Crystal & Space group & Case & experiment & Method & Remark & Result \\
\hline
HfZrO$_4$ & P-4m2, tetragonal & [001] axis strained uniaxially by -3% & - & PW91 & - & energy relative to the unstrained cell 9.782 meV/atom; uniaxial stress, positive in tension -9.499 GPa \\
lanarkite (Pb$_2$SO$_5$) & - & - & - & GGA-PBEsol & - & mean electron mass 0.57 m_e \\
Mo$_2$Ru$_2$CP$_3$ & P3m1, trigonal & - & - & PET-MAD-S 1.6 (machine-learned potential) & - & volume 13.1 Å³/atom \\
Li3N & P6/mmm & -1% uniaxial strain along [0001] & - & HSE06@PBE & - & calculated smallest direct gap 2.377 eV \\
baddeleyite-type TiO$_2$ & P2$_1$/c, monoclinic & - & TiO2 (anatase, I41/amd): smallest direct gap 3.5 eV & GLLB-SC & - & calculated smallest direct gap 4.273 eV \\
hcp Fe & P63/mmc & +1.12% shear strain between [1-100] and [11-20] & - & LDA & - & density of states within about 0.2 eV of the Fermi level 1.134 states/eV per atom; mean Fermi velocity 3.963 10⁵ m/s; energy relative to the unstrained cell 0.811 meV/atom; shear stress 2.427 GPa \\
tetragonal BiOCl & P4/nmm, tetragonal & [110] axis strained uniaxially by +3% & unstrained BiOCl (bismoclite, P4/nmm): a = 3.89, c = 7.37 Å; unstrained BiOCl (tetragonal, P4/nmm): density 7.72 g/cm³ (298 K) & PBE+D3(BJ) & - & lattice constant a 3.961 Å; lattice constant c 7.200 Å; density 7.662 g/cm³; mean distance to the nearest neighbour 2.578 Å; shortest distance from O to its first shell of neighbours 2.343 Å; longest distance from O to its first shell of neighbours 2.343 Å \\
Sc3Y2N5 & I4/mmm & - & - & GGA-PBEsol & without LO-TO splitting & top optical phonon 628 cm-1 \\
CdI$_2$ & - & free-standing 2D crystal & - & HSEsol & - & ionization energy 7.00 eV \\
Ba$_2$RuTaO$_6$ & P4/mmm, tetragonal & - & - & HSE03 & - & calculated band gap 0.00 eV \\
InAl2GaN3Sb & P1 & - & - & GGA-PBEsol & - & energy of formation -0.35 eV/atom \\
Er2Nd5Mn8Si10 & Cmmm & - & - & GGA-PBE & - & energy of formation -0.49 eV/atom \\
FeNiB2 & Pmn21 & +1.5% uniaxial strain along [100] & - & WC & - & calculated band gap 0.00 eV \\
orthorhombic tridymite (SiO$_2$) & C222$_1$, orthorhombic & [001] axis strained uniaxially by -1% & unstrained SiO2 (C2221): volume 15.08 Å³/atom (diffraction) & GGA-PBE & - & volume 15.6 Å³/atom \\
GeS & - & free-standing 2D crystal, +2% in-plane biaxial strain & - & LAK & doubtful: it relaxed to a cell whose proportions differ from the given one's by over 8% & lowest optical phonon at the zone centre (negative if imaginary) 95.74 cm⁻¹ \\
CSi$_4$ & R-3m, rhombohedral & - & - & LDA & - & volume 15.3 Å³/atom \\